Computed values

WMnMoAl in F4̄3m, cubic, constrained to the WMnFeAl lattice by SCAN → magnetic moment 0.5 μB/atom
NbCo2Ga in I4/mmm by DFT-PBEsol → magnetic moment 0.5 μB/atom; vs experiment: NbCo2Ga (Fm-3m): saturation moment per atom 0.4475 μB (10 K, magnetization)
CdCoOS in P4/nmm, tetragonal by PBEsol+SOC → magnetic moment 0.2 μB/atom
VS2 in R3m, -3.6% uniaxial strain along [1-100], other dimensions held by r2SCAN+D3(BJ) → magnetic moment 0.3 μB/atom
CoSc₃N in Pm3̄m, cubic by DFT (r2SCAN) (remark: doubtful) → magnetic moment 0.1 μB/atom
VPd₂Pt in P4/mmm, tetragonal by SCAN → magnetic moment 0.3 μB/atom
Co2AlGe in P4/mmm, on the lattice of Co2AlSi by DFT-PBEsol → magnetic moment 0.3 μB/atom
FeAu₂Rh in I4̄m2, tetragonal, 4 GPa by r2SCAN+rVV10 → magnetic moment 1.0 μB/atom